Calculated properties

According to r2SCAN, KRbS₄Sb₂ (space group C2) has a calculated largest energy gap near the Fermi level of 1.927 eV and a calculated E_LUMO − E_HOMO of 1.927 eV.

At the PBEsol level, a neutral Ga-on-P antisite (site 2 of 2) in InGa5P2As4 (space group Pmm2) (24-atom cell) shows a calculated largest energy gap near the Fermi level of 0.289 eV and a calculated E_LUMO − E_HOMO of 0.000 eV.

At the HSE06 level, a tin substitutional on copper in chalcopyrite AlCuTe₂ (1 in 10) shows a calculated largest energy gap near the Fermi level of 1.764 eV and a calculated E_LUMO − E_HOMO of 0.000 eV. In experiments on undoped AlCuTe2 (chalcopyrite, I-42d), the band gap is 2.06 eV (300 K).

At the r2SCANh level, a silver substitutional on tantalum in double perovskite AlO₆Sr₂Ta (1 in 4) shows a calculated largest energy gap near the Fermi level of 3.334 eV and a calculated E_LUMO − E_HOMO of 1.580 eV.

According to r2SCAN, a beryllium substitutional on germanium in pyrite-type GeN₂ (1 in 16) has a calculated largest energy gap near the Fermi level of 2.831 eV and a calculated E_LUMO − E_HOMO of 0.000 eV.

According to PBEsol+D3(BJ), CsH (space group P6₃/mmc) has a calculated largest energy gap near the Fermi level of 1.725 eV and a calculated E_LUMO − E_HOMO of 1.725 eV. In the lab, CsH (Fm-3m) shows a band gap of 4.4 eV (at zero pressure).

According to HSE06, a cobalt substitutional on aluminum (6-fold site) in Al₄Bi₂O₉ (space group Pbam) (1 in 8) has a calculated largest energy gap near the Fermi level of 3.906 eV and a calculated E_LUMO − E_HOMO of 3.906 eV.

According to HSE06, a neutral missing aluminum atom (next to 4 As) in Al₂As₄Ga₃P (space group P1) (30-atom cell) (remark: doubtful: the moment doesn't fit the electron count, so bands are partly filled on this k-mesh) has a calculated largest energy gap near the Fermi level of 1.396 eV, a calculated E_LUMO − E_HOMO of 0.000 eV, a net spin magnetisation per cell of 0.750 Bohr magnetons and a highest spin moment of any atom of 0.161 Bohr magnetons.

According to HSE06, AsHSr (space group P2₁/m) has a calculated largest energy gap near the Fermi level of 1.238 eV and a calculated E_LUMO − E_HOMO of 1.238 eV.

At the HSE06 level, Bi2Fe4O9 (space group Pbam) (remark: not the ground state) shows a calculated largest energy gap near the Fermi level of 2.808 eV, a calculated E_LUMO − E_HOMO of 2.808 eV and a highest spin moment of any atom of 4.256 Bohr magnetons. In experiments on Bi2Fe4O9 (Pbam), the optical gap is 2.13 eV (mullite-type, powder, direct transition, calcined above 873 K, diffuse reflectance) and the ordered moment is 3.52 μB (single crystal, for Fe, 15 K, single-crystal neutron diffraction).

At the r2SCAN level, Zn substituting for Hg (next to 2 Se and 2 Te) in CdHgSeTe (space group P2) (1 in 6) shows a calculated largest energy gap near the Fermi level of 0.554 eV and a calculated E_LUMO − E_HOMO of 0.554 eV.

At the HSE03+SOC level, AsS₃Sb (space group Pnma) shows a calculated largest energy gap near the Fermi level of 1.714 eV and a calculated E_LUMO − E_HOMO of 1.714 eV. In experiments on AsS3Sb (amorphous), the optical gap is 1.87 eV (film, 298 K, indirect allowed Tauc fit, after 532 nm laser illumination, optical transmission).

At the r2SCAN level, a neutral selenium antisite on the tin site in S₆Se₂Sn₃Ti (space group R3̄m) (24-atom cell) shows a calculated largest energy gap near the Fermi level of 0.608 eV and a calculated E_LUMO − E_HOMO of 0.608 eV.

At the DD-r2SCANH level, Al₅PSb₄ (space group R3m) shows a calculated largest energy gap near the Fermi level of 1.142 eV and a calculated E_LUMO − E_HOMO of 1.142 eV.

According to HSE06, a neutral Al-on-P antisite in NaAlPO4F (space group C2/c) (48-atom cell) has a calculated largest energy gap near the Fermi level of 5.570 eV, a calculated E_LUMO − E_HOMO of 1.579 eV, a net spin magnetisation per cell of 2 Bohr magnetons and a highest spin moment of any atom of 0.757 Bohr magnetons.

At the LDA level, Cs₂MnP₂Se₆ (space group P2₁/c) shows a calculated largest energy gap near the Fermi level of 0.944 eV and a calculated E_LUMO − E_HOMO of 0.944 eV. As measured, it has a band gap of 2.19 eV (powder, 295 K, diffuse reflectance).